Simulation summary

According to HISS+SOC, the (110) surface of AuLa₃S₆ (space group P1̄, #2) (10.7 Å thick) (remark: doubtful: the cells may differ in a second way, such as a distortion that only some of them made, so their differences needn't come from the stated change) has an ionization energy of 6.25 eV.
At the LDA level, a neutral O vacancy (next to 3 Pd) in a sheet of Pd₂GeO₆ (supercell size: 27 atoms) (remark: doubtful) shows an ionization energy of 7.98 eV.
At the PBEsol level, the (010) surface of Ca5As4P4 (space group C2/m) (12.1 Å film) shows an ionization energy of 3.73 eV.
At the TASK level, the (112̄0) surface of Cd₃Mg₂SSe₄ (space group R3m, #160) (6.3 Å thick) shows an ionization energy of 6.02 eV.
At the r2SCAN level, the (11-20) surface of BeZn4S3Te2 (space group R3m) (7.9 Å film) shows an ionization energy of 5.61 eV.
According to PBEsol, the (010) surface of ZrCuGaSe3 (space group Cmcm) (13.4 Å film) has an ionization energy of 4.43 eV.
At the PBEsol level, the (112̄0) surface of ScKSeTe (space group R3m, #160) (4.1 Å thick) shows an ionization energy of 5.08 eV.
According to HSE12, the (010) surface of CuHgO2 (space group C2/m) (4.5 Å film) (remark: doubtful: this k-mesh is coarse for a metal) has an ionization energy of 6.10 eV.
At the LDA level, the (001) surface of FeKCl₄ (space group P2₁/c, #14) (14.6 Å thick) shows an ionization energy of 7.24 eV.
According to HSE06, the (001) surface of scheelite-type ScVO4 (space group I41/a) (5.3 Å film) has an ionization energy of 8.98 eV.
According to PBEsol, the (100) surface of BaPb2F5I (space group P4/nmm) (9.0 Å film) has an ionization energy of 6.35 eV.
According to HSE12, a sheet of Ge2SSe (space group P21/c) (2 layers) has an ionization energy of 5.26 eV. Measurements on Ge2SSe (alloy, Pnma) find an ionisation energy of 5.6 eV (XPS).
According to mBEEF, the (100) surface of RhLaNP (space group P4/nmm, #129) (3.9 Å thick) has an ionization energy of 3.10 eV.
At the SG4 level, the (010) surface of BeCs₂O₂ (space group C2/m, #12) (8.8 Å thick) shows an ionization energy of 2.80 eV.
At the r2SCAN level, the (10-10) surface of Pb2Sn4S3Se3 (space group P-3m1) (7.2 Å film) shows an ionization energy of 4.95 eV.
According to PBEsol, the (001) surface of Sr5Se4Te (space group I4/m) (9.4 Å film) has an ionization energy of 4.51 eV.
According to r2SCAN+rVV10, a sheet of 2H-WS2 (space group P63/mmc) (1 layer) has an ionization energy of 5.92 eV. Experiment gives WS2 (R3m) an ionisation energy of 5.74 eV (film, 1 layer).
According to r2SCAN, the (100) surface of Cd2Hg2ZnS5 (space group I-4m2) (4.0 Å film) has an ionization energy of 5.90 eV.
At the PBEsol level, the (010) surface of BiCuS₂ (space group Fdd2, #43) (9.7 Å thick) (remark: doubtful: the cells may differ in a second way, such as a distortion that only some of them made, so their differences needn't come from the stated change) shows an ionization energy of 4.66 eV.
According to SOGGA, the (100) surface of AgInGeO4 (space group I-4) (8.1 Å film) has an ionization energy of 6.96 eV.
According to LDA, the (010) surface of InAgSTe (space group Cc, #9) (4.3 Å thick) has an ionization energy of 5.86 eV.
According to r2SCAN+D3(BJ), the (100) surface of Ag2HgGeSe4 (space group I-42m) (11.8 Å film) has an ionization energy of 6.10 eV.
At the WC level, the (110) surface of Al₂SiS (space group I4̄2d, #122) (11.7 Å thick) shows an ionization energy of 5.08 eV.
According to HSE12s, the (110) surface of wolframite-type ScNbO4 (space group P2/c) (7.3 Å film) has an ionization energy of 7.95 eV.